Simulation summary

## NaCaCdBi (space group F-43m)
GGA-PBEsol results
bulk elastic modulus: 32 GPa

## La2CdCu (space group P4/mmm, No. 123), on the lattice of La2AgCu
PET-OMat-S (machine-learned potential) results
wavenumber of the lowest-lying optical phonon at the Brillouin zone centre (negative if imaginary): 69.68 1/cm

## Cd5ZnSSe5 (space group R3), -0.5% biaxial strain in the (0001) plane
GGA-PBEsol results
mean atomic volume: 26 Å^3/atom

## ZnGa2GeO6 (space group P-3m1, No. 164)
HISS results
computed electronic band gap: 2.1 eV

## LiO (space group P-6m2, No. 187), at 12 GPa
GGA-PBEsol results
mean atomic volume: 7 Å^3/atom
experiment: LiO (P63/mmc) at ambient pressure: volume 8.47 Å³/atom (diffraction)

## MoTlOCl4 (space group C2, No. 5), +1.5% biaxial strain in the (100) plane, other dimensions held
vdW-DF-C09 results
magnetization M: 0.1 μB per atom

## wurtzite MgSe, +2.25% uniaxial strain along [1-100]
ωB97X results
mean atomic volume: 27 Å^3/atom

## Ta2WNi (space group P4/mmm, No. 123)
MS0 results
mean atomic volume: 15 Å^3/atom